HSE06 gives Cu3NbO4 (No. 121) a calculated least direct gap of 1.44 eV and a calculated band gap with spin-orbit coupling of 1.35 eV. HSE06 predicts that Cd5OS4 (No. 4) has a calculated least direct gap of 1.91 eV and a calculated band gap with spin-orbit coupling of 1.89 eV. Experiment gives MgO5Ti2 (Cmcm) a band gap of 3.4 eV (pseudobrookite). HSE06 gives pseudobrookite MgO5Ti2 a calculated least direct gap of 4.53 eV. Experimentally, BiCuOS (P4/nmm) has a band gap of 1.07 eV (powder, infrared diffuse reflectance). HSE06 gives BiCuOS (No. 129) a calculated least direct gap of 1.55 eV. r2SCAN+D4 gives BBr3P4S3 (No. 11) a calculated least direct gap of 2.85 eV. HSE06 gives Nb2O15Sr4Ti3 (No. 166) a calculated least direct gap of 3.23 eV, a density of 5.09 g/cm³ and an energy above competing phases of 29 meV/atom. HSE06 gives Hg2S3Zn (No. 36) a calculated least direct gap of 1.26 eV and a calculated band gap with spin-orbit coupling of 1.25 eV. HSE06 predicts that Cl7Cs3Mg2 (No. 139) has a calculated least direct gap of 6.12 eV. HSE06 gives BaTe3 (P-421m) a calculated least direct gap of 1.60 eV. Experimentally, GeMgP2 (sphalerite, F-43m) has a band gap of 2.0 eV. HSE06 predicts that GeMgP2 (No. 122) has a calculated least direct gap of 2.11 eV. HSE06 gives Au2S4SnSr (No. 23) a calculated least direct gap of 2.04 eV. HSEsol predicts that Cu2CoO4 (Fd-3m) has a calculated least direct gap of 1.85 eV, a density of 6.11 g/cm³ and an energy above competing phases of 154 meV/atom.